| formula | space group | case | method | remark | result | measured |
|---|---|---|---|---|---|---|
| In3GaTe4 | P3m1 | - | PBE+D3(BJ) | - | heat of formation -0.26 eV atom⁻¹ | - |
| ordered NaBr0.25Cl0.75 | No. 221 | ε_biax = +1.5% in the (001) plane | DFT-PBE | - | V/N 24.7 Å3/atom | - |
| PZT 50/50 (Pb2ZrTiO6) | No. 99 | - | DFT-PBE | - | computed minimum vertical band gap 2.437 eV | - |
| TiCu3O4 | No. 10 | at p = 1.5 GPa | DFT-PBEsol | - | DOS near E_F (about ±0.2 eV) 0.208 states/eV per atom; spin polarization near E_F -38.45 %; largest single-site spin moment (m_max) 0.501 Bohr magnetons | - |
| MoZn3 | Pm-3m | - | rev-vdW-DF2 | - | Poisson's ratio ν_H in the Hill approximation 0.270; v_L (polycrystal) 5.378 km/s; speed of sound (shear waves, polycrystal) 3.020 km/s; θ_D from elastic constants 413.3 K | - |
| tetragonal SRO | No. 140 | - | DFT (r2SCAN) | - | V/N 12.2 Å3/atom | SrRuO3 (Pnma): volume = 12.08 Å³/atom (diffraction) |
| ordered SnS1.5Se0.5 | - | sheet | DFT-PBEsol | - | heat of formation -0.40 eV atom⁻¹ | - |
| LiNaO | No. 129 | -2.4% biaxial strain parallel to (001), zero out-of-plane strain | DFT-PBEsol | - | computed minimum vertical band gap 3.660 eV | - |
| RbNiCl3 | P63/mmc | - | PBEsol0 | - | magnetization M 0.40 μB per atom | - |
| hexagonal lanthanum oxysulfide | - | ε_biax = +1.2% in the (11-20) plane | DFT-PBEsol | - | computed bandgap 2.88 eV | - |
| La2ScInO6 | No. 14 | ε_biax = -1.2% in the (001) plane | HSEsol | - | computed minimum vertical band gap 6.182 eV | - |
| NaCu4Se3 | P4/mmm | - | r2SCAN+rVV10 | doubtful: it includes the strain energy of another functional's geometry | heat of formation -0.38 eV atom⁻¹ | - |
| Na4PbO4 | P-1 | on the lattice of Na4SnO4 | DFT-PBEsol | doubtful | hole conductivity effective mass (directional harmonic mean) 1.408 m_0 | - |
| TaMo3Se8 | No. 187 | ε_biax = +0.8% in the (0001) plane | PBE+D3(BJ) | - | lattice constant a 3.344 Å; c lattice constant 25.28 Å; ρ 7.466 g/cc; average nearest-neighbor distance 2.550 Å; minimum first-shell distance around Se 2.540 Å; d_max from Se to its first coordination shell 2.579 Å | - |
| HfZrMoN3 | P3m1 | - | MACE-MPA-0 (machine-learned potential) | - | heat of formation -1.21 eV atom⁻¹ | - |
| Pb2SnTiO6 | No. 99 | at p = 6 GPa | DFT-PBEsol | - | volume change -3.860 % | - |
| Cd2HgS3 | No. 119 | ε_biax = +2% in the (001) plane | PET-OMat-S+D3(BJ) (machine-learned potential) | - | lowest q = 0 optical phonon frequency ν_opt (minus sign if imaginary) 33.37 1/cm | - |
| GaAl5P3As3 | No. 156 | - | PET-OMat-S (machine-learned potential) | - | V/N 22.2 Å3/atom | - |
| Sr2TiZrO6 | No. 123 | - | SevenNet-0 (machine-learned potential) | - | heat of formation -3.18 eV atom⁻¹ | - |
| lutetium tantalate (LuTaO4) | No. 115 | - | DFT-PBEsol | - | lattice constant a 3.538 Å; c lattice constant 5.297 Å; ρ 10.51 g/cc; average nearest-neighbor distance 2.073 Å | LuTaO4 (phase not stated): density = 9.75 g/cm³ |
| GaAl2BN4 | No. 25 | - | DFT-PBEsol | without LO-TO splitting | ω_max(Γ) 964 1/cm | - |
| Y6ScAlN8 | C2/m | +1% biaxial strain in the (001) plane | DFT-PBEsol | - | E(ε) − E(0) 2.983 meV/atom; ⟨σ_∥⟩ (tension positive) 3.687 GPa | - |
| NdAuCd | No. 194 | - | MACE-MPA-0 (machine-learned potential) | without LO-TO splitting | ω_max(Γ) 132 1/cm | - |
| ilmenite-type zinc metatitanate | No. 148 | [11-20] axis strained uniaxially by +2.4% | DFT-PBE | - | c lattice constant 14.01 Å; ρ 4.986 g/cc; average nearest-neighbor distance 1.914 Å; minimum first-shell distance around Zn 2.026 Å; d_max from Zn to its first coordination shell 2.368 Å; average lateral strain -0.728 % | unstrained ZnTiO3 (R-3): a = 5.078, c = 13.924 Å (single crystal, single-crystal X-ray diffraction); unstrained ZnTiO3 (R-3): density = 5.12 g/cm³ (298 K) |
| ReMn3Zn4 | P4/mmm | - | DFT-PBEsol | - | DOS near E_F (about ±0.2 eV) 0.558 states/eV per atom; spin polarization near E_F -25.32 %; largest single-site spin moment (m_max) 3.119 Bohr magnetons | - |
| MoNbS4 | No. 187 | - | rev-vdW-DF2 | without LO-TO splitting | ω_max(Γ) 436 1/cm | - |
| NbReS2Se2 | P-6m2 | - | r2SCAN+D3(BJ) | - | lattice constant a 3.349 Å; c lattice constant 12.29 Å; ρ 6.973 g/cc; average nearest-neighbor distance 2.489 Å; minimum first-shell distance around Re 2.405 Å; d_max from Re to its first coordination shell 2.405 Å | - |
| antimony tetroxide (SbO2) | No. 225 | - | DFT-PBEsol | - | V/N 12.1 Å3/atom | SbO2 (Pna21): volume = 12.90 Å³/atom (diffraction) |
| CdZnSSe | No. 8 | - | PBE+D3(BJ) | - | computed bandgap 0.99 eV | Cd0.5Zn0.5S0.5Se0.5 (wurtzite, P63mc): band gap = 2.43 eV (film, 300 K, optical transmission) |
| CdZnNb2S7 | C2 | - | PBE0@PBE | - | computed minimum vertical band gap 2.288 eV | - |
| Mg4Al6O12S | No. 217 | - | DFT (r2SCAN) | doubtful | hole conductivity effective mass (directional harmonic mean) 3.528 m_0 | - |
| η-Hf3N2 | - | ε_biax = +2% in the (0001) plane | DFT (r2SCAN) | - | V/N 14.2 Å3/atom | - |